PbP7 in #14; r2SCAN shifted to the HSE06 gap; computed onset–gap separation (E_onset − E_gap): 0.47 eV; direct-transition absorption onset at α = 10 × 10⁴ cm⁻¹: 2.09 eV; 589 nm absorption coefficient due to k-conserving transitions: 10 per μm; photovoltaic efficiency limit of a 0.5 μm film from direct optical transitions: 18.9 %
Ca3Au8Bi in #160; DFT (r2SCAN); electric field gradient V_zz at Bi: 3.77 ×10²¹ V/m²; quadrupole asymmetry parameter for bismuth: 0.00; Bi quadrupolar coupling magnitude: 38.4 MHz; position of the highest-frequency peak in the bismuth NQR spectrum: 6.41 MHz
FePd6Au5 in Cmmm; DFT (r2SCAN); per-atom electron population of the occupied Fe(3d) states: 6.3; centroid of the occupied Fe 3d PDOS (E_F = 0): -4.16 eV; per-atom electron population of the occupied Pd(4d) states: 9.4; centroid of the occupied Pd 4d PDOS (E_F = 0): -2.33 eV; per-atom electron population of the occupied Au(5d) states: 9.7; centroid of the occupied Au 5d PDOS (E_F = 0): -4.12 eV
C4H7NO4 in P21; r2SCAN+rVV10; hole effective mass m_h* at 8° to the [10−1] axis: 0.90 m_e; hole effective mass along [010]: 5.4 m_e; hole effective mass at 22° from the normal to the bc plane: 12 m_e
KGe3TaO9 in P-6c2; hybrid DFT (HSE06); computed E_g: 5.6 eV
MnFeTi2O6 in #1; r2SCAN+U; per-atom electron population of the occupied Mn(3d) states: 5.1; occupied Mn 3d band center relative to the valence band maximum: -2.75 eV; per-atom electron population of the occupied Fe(3d) states: 6.1; occupied Fe 3d band center relative to the valence band maximum: -3.42 eV; per-atom electron population of the occupied Ti(3d) states: 1.9; occupied Ti 3d band center relative to the valence band maximum: -4.56 eV
Sr3SbN in #194; r2SCAN+rVV10; computed E_g: 1.2 eV; vs experiment: Sr3SbN (Pm-3m): band gap 1.15 eV (powder, diffuse reflectance)
FeTaTe3 in #11; r2SCAN+rVV10; electric field gradient V_zz at Fe: -6.77 ×10²¹ V/m²; quadrupole asymmetry parameter for iron: 0.28; electric field gradient V_zz at Ta: 6.26 ×10²¹ V/m²; quadrupole asymmetry parameter for tantalum: 0.17; Ta quadrupolar coupling magnitude: 480 MHz; position of the highest-frequency peak in the tantalum NQR spectrum: 102 MHz
Rb3Na2US6 in #12; r2SCAN+rVV10; uranium 6d density of states at the Fermi energy per eV per uranium atom: 0.012; uranium 5f density of states at the Fermi energy per eV per uranium atom: 0.053; sulfur 3p density of states at the Fermi energy per eV per sulfur atom: 1.53
Sc3NiIr2 in #123; DFT (r2SCAN); imaginary part of the interband dielectric function at 0.5 eV: 63; imaginary part of the interband dielectric function at 0.75 eV: 51; imaginary part of the interband dielectric function at 1 eV: 50; imaginary part of the interband dielectric function at 1.25 eV: 28; imaginary part of the interband dielectric function at 1.5 eV: 19; imaginary part of the interband dielectric function at 2 eV: 10
TlYZnS3 in #63; DFT (r2SCAN); average Tl Bader charge: 0.69 e; average Y Bader charge: 2.03 e; average Zn Bader charge: 0.85 e; average S Bader charge: -1.19 e
Na3AgO2 in #72; DFT (r2SCAN); average Na Bader charge: 0.84 e; average Ag Bader charge: 0.26 e; average O Bader charge: -1.39 e
Sc3N2 in #166; DFT (r2SCAN); fractional change in magnetic moment per fractional change in volume: 0.19; bulk modulus (K): 120 GPa
NaAcCr2O8 in I-4m2; DFT (r2SCAN); electric field gradient V_zz at Na: 0.187 ×10²¹ V/m²; quadrupole asymmetry parameter for sodium: 0.00; Na quadrupolar coupling magnitude: 0.470 MHz; position of the highest-frequency peak in the sodium NQR spectrum: 0.235 MHz; electric field gradient V_zz at Ac: 0.64 ×10²¹ V/m²; quadrupole asymmetry parameter for actinium: 0.00
TlBa2LaF8 in #119; r2SCAN shifted to the HSE06 gap; direct-transition absorption onset at α = 1 × 10⁴ cm⁻¹: 6.31 eV; computed onset–gap separation (E_onset − E_gap): 0.17 eV; direct-transition absorption onset at α = 10 × 10⁴ cm⁻¹: 6.31 eV; 589 nm absorption coefficient due to k-conserving transitions: 0.00 per μm; photovoltaic efficiency limit of a 0.5 μm film from direct optical transitions: 0.0 %
Ag2BiCuF8 in P-1; DFT (r2SCAN); bulk modulus: 69 GPa